| compound | symmetry | case | method | remark | highest Γ-point phonon frequency [cm⁻¹] | lab value |
|---|---|---|---|---|---|---|
| In4GaN5 | R3m | - | PET-MAD-S 1.6+D3(BJ) (machine-learned potential) | without LO-TO splitting | 675 | - |
| CdAl2HfO6 | P-3m1 | - | PBE | without LO-TO splitting | 915 | - |
| ZnInAlS4 | I-4 | - | PET-MAD-S 1.6+D3(BJ) (machine-learned potential) | without LO-TO splitting | 449 | - |
| B20 CoSi | - | +0.5% biaxial strain in the (001) plane | PET-OMat-S (machine-learned potential) | without LO-TO splitting | 424 | unstrained CoSi (P213): highest zone-centre phonon = 420 cm⁻¹ (single crystal, infrared reflectivity) |
| B2 RuSi | - | - | PET-OMat-S (machine-learned potential) | without LO-TO splitting | 230 | - |
| BN | F-43m | at 1.5 GPa | PBEsol | without LO-TO splitting | 1052 | BN (zinc blende (cubic), F-43m) at ambient pressure: highest zone-centre phonon = 1056 cm⁻¹ (Raman scattering) |
| ordered Ga0.75Al0.25As | P-4m2 | - | PBEsol | without LO-TO splitting | 376 | - |
| C | - | 2D sheet, +4.8% uniaxial strain in its plane, at right angles to a shortest lattice vector, other dimensions held | PBE | without LO-TO splitting | 1480 | - |
| YAuAl | F-43m | - | MACE-MPA-0 (machine-learned potential) | without LO-TO splitting | 195 | - |
| 3R-MoSe2 | R3m | -0.75% biaxial strain in the (0001) plane | GFN1-xTB (tight binding) | doubtful: it relaxed to a cell whose proportions differ from the given one's by over 8%; without LO-TO splitting | 293 | MoSe2 (bilayer, P63/mmc): highest zone-centre phonon = 354 cm⁻¹ (few layers, 2 layers, 4 K, near-resonant Raman) |
| WC-type MoN | - | -3% biaxial strain in the (10-10) plane | PBE | without LO-TO splitting | 541 | - |
| ordered Ge0.25Si0.75 | P-4m2 | -3% biaxial strain in the (001) plane | PBEsol | without LO-TO splitting | 501 | Ge0.25Si0.75 (diamond-type random alloy, Fd-3m): highest zone-centre phonon = 502 cm⁻¹ (film, 300 K, Raman scattering) |
| In2Al2P3Sb | Cmm2 | - | PET-OMAD-S (machine-learned potential) | without LO-TO splitting | 385 | - |
| CdSiN2 | R3m | - | PET-OMat-S (machine-learned potential) | without LO-TO splitting | 1039 | - |
| SiO2 | P6322 | +1.2% biaxial strain in the (0001) plane | SevenNet-0+D3(BJ) (machine-learned potential) | without LO-TO splitting | 1230 | unstrained SiO2 (rutile (stishovite), P42/mnm): highest zone-centre phonon = 967 cm⁻¹ (Raman scattering) |
| Sc2LuAlO6 | P-6m2 | - | PBEsol | without LO-TO splitting | 795 | - |
| TiS2 | P-3m1 | +2.4% biaxial strain in the (0001) plane | PBE+D2 | without LO-TO splitting | 343 | - |
| PbSiGe2 | P3m1 | - | PET-MAD-S 1.6 (machine-learned potential) | without LO-TO splitting | 362 | - |
| In4Ga3AlN8 | Pm | - | PET-OMat-S+D3(BJ) (machine-learned potential) | without LO-TO splitting | 736 | - |
| Pb6HgZnTe8 | P2/m | - | SevenNet-l3i5 (machine-learned potential) | without LO-TO splitting | 238 | - |
| GeGa2Te4 | R-3m | - | PET-MAD-S 1.6 (machine-learned potential) | without LO-TO splitting | 161 | - |
| ordered GaP0.75As0.25 | P-4m2 | - | LDA | without LO-TO splitting | 379 | - |
| HgZnSeTe | P3m1 | - | PBEsol | without LO-TO splitting | 175 | - |
| ordered Si0.5Ge0.5 | R-3m | -0.5% biaxial strain in the (11-20) plane | PBEsol | without LO-TO splitting | 473 | Si0.5Ge0.5 (diamond-type random alloy, Fd-3m): highest zone-centre phonon = 490 cm⁻¹ (film, 300 K, Raman scattering) |